Calculated properties

## Cr1 Hf4 Ti1 (#38)
r2SCAN+rVV10 results
remark: doubtful: it includes the strain energy of another functional's geometry
formation enthalpy: 0.16 eV atom⁻¹

## Al1 As4 B1 Ga4 Sb2 (#8)
PBEsol results
mean atomic volume: 22.7 Å³ per atom

## Al3 Ga4 In3 P4 Sb6 (#8), at p = 1.5 GPa
HSEsol results
computed minimum direct energy gap: 0.641 eV

## Ag1 Co7 (#187), uniaxial [11-20] strain of +2.4%
PBEsol+DMFT results
computed energy gap: 0.00 eV

## F6 Ni1 Pb2 (#164)
HSE06 results
mass density: 8.060 g/cc
average nearest-neighbor distance: 2.133 angstrom
a-axis length: 5.727 angstrom
unit-cell edge length c: 4.258 angstrom
average distance from the Pb site to its 12 nearest neighbors: 2.756 angstrom

## Cd5Zn2Se2Te5 (R3m), +2.4% uniaxial strain along [0001], other dimensions held
Stillinger-Weber (force field) results
energy relative to the unstrained structure: 4.507 meV atom⁻¹
uniaxial stress (tension positive): 1.965 GPa

## CsVCl6 (R-3m)
HISS results
mean atomic volume: 31.3 Å³ per atom

## Br3 In2 P3 Si2, freestanding sheet, in the Al2Si2P3Br3 lattice
mTASK results
computed energy gap: 2.32 eV

## Mg2 Se2 Te1 Zn1 (#119)
evGW@r2SCAN results
computed energy gap: 3.46 eV

## Ga1 Lu2 Si2 (#71)
PBEsol results
formation enthalpy: -0.72 eV atom⁻¹

## Al1 Ga3 Mg2 Pt4 (#42)
r2SCAN results
formation enthalpy: -0.79 eV atom⁻¹

## Ca1 Ge1 Pd3 (#74)
r2SCAN results
mean atomic volume: 18.5 Å³ per atom

## AuTlCl4 (C2/m)
RPA@r2SCAN results
formation enthalpy: -0.63 eV atom⁻¹

## Al1 Ga1 Ta6 (#187)
HSEsol results
computed energy gap: 0.00 eV

## Bi1 Cr2 Te6 (#162)
SevenNet-l3i5 (machine-learned potential) results
remark: doubtful: it relaxed to a cell whose proportions differ from the given one's by over 8%
second-order elastic constant C11: 34.35 GPa
second-order elastic constant C12: 15.16 GPa
second-order elastic constant C13: 13.38 GPa
second-order elastic constant C33: 14.99 GPa
second-order elastic constant C44: 0.17 GPa

## CoOF (P41212), spins 90° spiral
r2SCAN results
net magnetic moment μ: 0.00 μB/atom

## Ir1 Ni2 Si6 (#139)
MACE-MPA-0 (machine-learned potential) results
second-order elastic constant C44: 54.01 GPa
ν_VRH: 0.380
aggregate compressional wave velocity V_P: 6.123 km/s
polycrystalline shear wave velocity: 2.694 km/s
Debye temperature from elastic wave velocities: 374.3 K

## Cu1 Hf2 V3 (#166)
PBEsol results
mean atomic volume: 15.5 Å³ per atom

## Hg2 Pb1 S1 Se2 (#156)
PET-OMat-S (machine-learned potential) results
lowest zone-center optical phonon frequency (negative if imaginary): -79.42 1/cm

## Ag2 Co1 Ni1 (#187)
HSE06 results
density of states within about 0.2 eV of the Fermi energy: 0.304 states/eV per atom
spin polarization P close to the Fermi level: -18.80 %
largest single-site spin moment (m_max): 1.992 μ_B

## α-bismuth ferrite, shear strain of +1.8% between the [1-100] and [11-20] directions
r2SCAN0 results
net magnetic moment μ: 0.00 μB/atom
measured: BiFeO3 (perovskite): saturation moment per atom = 0.01 μB (in a saturating field, 5 K, weak ferromagnetism of canted antiferromagnet, epitaxial film, SQUID magnetometry)

## Co1 Si1 Ti1 (#62), (001)-plane biaxial strain: -0.8%
r2SCAN results
mean atomic volume: 12.7 Å³ per atom

## Ni1 O6 Sr2 Ta1 (#225)
PBEsol results
B_0: 176 GPa

## C6H8N2O2 (#14), (010)-plane biaxial strain: -1%
rVV10 results
mean atomic volume: 8.3 Å³ per atom
measured: unstrained C6H8N2O2 (P21/c): volume = 8.64 Å³/atom (173 K, diffraction)